compound & symmetry & case & method & remark & result & observed \\
\hline
rosiaite-type nickel(II) antimonate & - & P = 1.5 GPa & hybrid DFT (HSE06) & - & largest spin moment on one atom 1.778 μB & NiSb2O6 (P42/mnm) at ambient pressure: ordered moment = 1.6 μB (for Ni, 1.5 K, neutron powder diffraction) \\
AlGaP$_{2}$ & No. 156 & -1% isotropic strain within the (0001) plane & DFT (PBEsol) & - & static dielectric constant 11.5 & - \\
gray As & R-3m & +4.5% uniaxial strain along [11-20], other dimensions held & HSE06+D3(BJ) & - & energy relative to the unstrained cell 20.99 meV/atom; uniaxial stress, positive in tension 7.050 GPa & - \\
MoIr & Pnma & - & DFT (PBEsol) & doubtful: two programs disagree under PBEsol & refractive index at 589 nm 4.634; extinction coefficient at 589 nm 3.796; extinction coefficient at 193 nm 2.915 & - \\
AlGa$_{2}$N$_{2}$P & No. 44 & - & GAM & - & extinction coefficient at 193 nm 1.925 & - \\
Co2Pd3Fe & Pmm2 & - & AM05 & - & net magnetic moment 1.24 μB/atom & - \\
Ag3 K1 Rb2 Sb2 & R-3m & -1% (10-10) biaxial strain & DFT (PBEsol) & - & mean electron effective mass 0.32 m_e & - \\
Cl$_{6}$Cs$_{2}$HgPb & No. 225 & uniaxial strain ε = -3.6% along [111] & hybrid DFT (HSE06) & - & volume 33.2 Å³/atom & - \\
CsTaAs2O8 & C2/m & +1% biaxial strain in the (010) plane & LC-ωPBE & - & calculated band gap 10.86 eV & - \\
Mo$_{5}$Pt$_{2}$Rh & No. 156 & - & DFT (PBEsol) & - & calculated band gap 0.00 eV & - \\
Sr2UCoO6 & Fm-3m & - & DFT (r2SCAN) & - & net magnetic moment 0.30 μB/atom & - \\
L12-ordered CoPt$_{3}$ & - & uniaxial strain ε = +0.75% along [110] & BEEF-vdW & doubtful & density of states within about 0.2 eV of the Fermi level 1.392 states/eV per atom; mean Fermi velocity 3.064 10⁵ m/s; spin polarisation near the Fermi level -40.26 %; energy relative to the unstrained cell 0.580 meV/atom & - \\
Cd$_{2}$O$_{4}$SnZn & No. 44 & - & MN15-L & - & calculated smallest direct gap 1.274 eV & - \\
Cd$_{5}$Mg$_{2}$STe$_{6}$ & No. 8 & uniaxial strain ε = +1% along [010] & PET-OMAD-S (machine-learned potential) & - & energy relative to the unstrained cell 0.360 meV/atom; uniaxial stress, positive in tension 0.360 GPa & - \\
Er1 O8 Rb3 V2 & P-3m1 & +1.2% (11-20) biaxial strain & DFT (PBEsol) & not the ground state & lattice constant a 5.998 Å; lattice constant c 7.886 Å; density 4.453 g/cm³; mean distance to the nearest neighbour 1.996 Å; shortest distance from Er to its first shell of neighbours 2.231 Å; longest distance from Er to its first shell of neighbours 2.247 Å & - \\
Al7As4Sb3 & R3 & - & HLE17 & - & hole mass (harmonic mean over directions) 0.258 m_e & - \\
MgZr3N4 & Pm-3m & - & HISS+SOC & - & density of states within about 0.2 eV of the Fermi level 0.129 states/eV per atom; shear modulus (Hill average) 184.8 GPa; Young's modulus (Hill average) 449.5 GPa; elastic constant C11 511.4 GPa; elastic constant C12 140.1 GPa; elastic constant C44 184.3 GPa & - \\
Ag$_{2}$Lu & No. 191 & - & PET-MAD-S 1.6 (machine-learned potential) & - & volume 20.6 Å³/atom & - \\
Au8Zn2Ga & C2/m & - & DFT (r2SCAN) & - & formation energy -0.13 eV/atom & - \\
CsCrS2O8 & P-3, trigonal & - & MACE-MPA-0 (machine-learned potential) & - & volume 15.7 Å³/atom & - \\
cubic lead hafnium oxide & No. 221 & - & SevenNet-l3i5 (machine-learned potential) & - & energy relative to the P4mm structure 22.15 meV/atom & - \\
CrGeO4 & P-421m & - & MACE-MPA-0 (machine-learned potential) & - & elastic constant C44 95.25 GPa; Poisson's ratio (Hill average) 0.289; longitudinal speed of sound in a polycrystal 7.865 km/s; transverse speed of sound in a polycrystal 4.286 km/s; elastic Debye temperature 662.8 K & - \\
Sc2AuIn8 & P4/mmm & - & hybrid DFT (HSE06) & - & volume 23.2 Å³/atom & - \\
Ta2SnO6 & C2/c & -2% uniaxial strain along [010] & DD-r2SCANH & - & calculated smallest direct gap 3.552 eV & - \\